Calculated properties

r2SCAN run on PbSO3 [P21/m] finished: cell volume per atom = 15 Å³ per atom; vs observed: volume 14.77 Å³/atom (diffraction)
r2SCAN run on MgAl2 [Fddd], Zn substituting for Al (next to 8 Al and 4 Mg), 1 in 16 finished: density of states N(E) averaged over approximately EF ± 0.4 eV = 0.389 states/eV per atom
r2SCAN run on Zr2V3Pt [P63/mmc], (10-10) surface, 4.4 Å film finished: work function Φ = 3.4 eV
SG4 run on Po [R-3m], (10-10) surface, 12.4 Å film finished: density of states N(E) averaged over approximately EF ± 0.2 eV = 0.403 states/eV per atom
r2SCAN run on WN2 [P6422], (11-20) surface, 6.8 Å film finished: average distance from each atom to its closest neighbor = 1.772 Å, slab thickness between the outermost nuclei = 6.271 Å, minimum atomic pair distance r_min = 1.726 Å
HSE06 run on Pt5Ni3Cu8 [C2/m], Pd substituting for Pt (site 1 of 3), 1 in 15 finished: density of states N(E) averaged over approximately EF ± 0.4 eV = 0.364 states/eV per atom
PET-OMat-S (machine-learned potential) run on rhombohedral Mn₃Si [R3̄m, #166] finished: cell volume per atom = 12 Å³ per atom; vs observed: Mn3Si (Fm-3m): volume 11.71 Å³/atom (diffraction)
r2SCAN run on orthorhombic Ag₄ScCaSrGe₃ [I2₁2₁2₁, #24] finished: cell volume per atom = 22 Å³ per atom
LDA run on stannite Cu2CdSiTe4 [I-42m], Zn substituting for Cu, 1 in 8 (remark: doubtful) finished: substitution energy E_sub = 0.0 eV
optB86b-vdW run on monoclinic Bi₂Se₃O₁₀ [C2/c, #15], Te incorporated on the Bi sublattice, 1/4 substitution finished: calculated energy gap between occupied and unoccupied states = 0.735 eV
r2SCAN+D3(BJ) run on rhombohedral InAgSe₂ (112̄0) surface [R3m, #160], 8.6 Å thick layer finished: electron affinity (EA) = 4.7 eV
PBEsol run on rhombohedral Cr₃Se₈ [R3̄, #148] finished: lattice parameter along the a axis = 8.392 Å, lattice constant c = 10.63 Å
r2SCAN run on tetragonal NiMnBaP₂ [I4̄m2, #119], Cr incorporated on the Mn sublattice, 1/5 substitution finished: density of states N(E) averaged over approximately EF ± 0.4 eV = 0.487 states/eV per atom
LDA run on CaMg2CdTe2Se2 [I4/mmm] finished: directionally averaged hole effective mass (harmonic mean) = 0.647 m₀, Hill-averaged shear modulus GH = 33.03 GPa, modulus of elasticity (Hill average) = 83.54 GPa, elastic stiffness coefficient c11 = 114.0 GPa, elastic stiffness coefficient c12 = 30.86 GPa, elastic stiffness coefficient c13 = 31.90 GPa
OFR2 run on trigonal Sn₃CuAuCo (101̄0) surface [P3̄m1, #164], 10.6 Å thick layer finished: density of states N(E) averaged over approximately EF ± 0.2 eV = 0.621 states/eV per atom
PET-OMAD-S (machine-learned potential) run on Ti2InN [P63/mmc], Nb substituting for Ti, 1 in 16 finished: substitution energy E_sub = 1.0 eV
r2SCAN+SOC run on Zr2WVC4 [R3m], (11-20) surface, 7.9 Å film (remark: doubtful: it includes the strain energy of another functional's geometry) finished: surface energy per unit area = 2.8 J/m^2
r2SCAN run on monoclinic Ga₃AlInSb₅ [Cm, #8] finished: onset energy of strong light absorption (abs. coeff. 10/μm) = 1.662 eV, spectral reflectance at 589 nm = 42.53 %, refractive index at 589 nm = 4.178, refractive index at 193 nm = 0.805, Im(ñ) at 193 nm = 2.283
HSE06 run on tetradymite-type Sb₂SeTe₂, Al incorporated on the Sb sublattice, 25% Al substitution finished: calculated largest spacing between adjacent energy levels near the Fermi level = 0.803 eV, calculated energy gap between occupied and unoccupied states = 0.803 eV; vs observed: undoped Sb2SeTe2 (R-3m): band gap 0.34 eV (296 K, optical transmission)
MS1 run on CsSrCl3 [P4/mbm], (100) surface, 11.6 Å film finished: IP = 7.0 eV
r2SCAN run on cubic TaH₂ (111) surface [Fm3̄m, #225], 5.2 Å thick layer finished: density of states N(E) averaged over approximately EF ± 0.2 eV = 0.528 states/eV per atom
r2SCAN+SOC run on rhombohedral Al₂PAs [R3̄m, #166], neutral As-on-Al antisite (next to 6 As), supercell size: 32 atoms, reference: pure elements (remark: doubtful: it includes the strain energy of another functional's geometry) finished: defect formation enthalpy ΔHf = 1.1 eV
PBEsol run on cubic ZnRhSc₂ [Fm3̄m, #225] (remark: without LO-TO splitting) finished: maximum zone-center phonon frequency (no LO-TO splitting) = 247 cm-1
PBEsol run on cubic CrNaK₂H₆ (110) surface [Fm3̄m, #225], 8.5 Å thick layer finished: surface energy per unit area = 0.5 J/m^2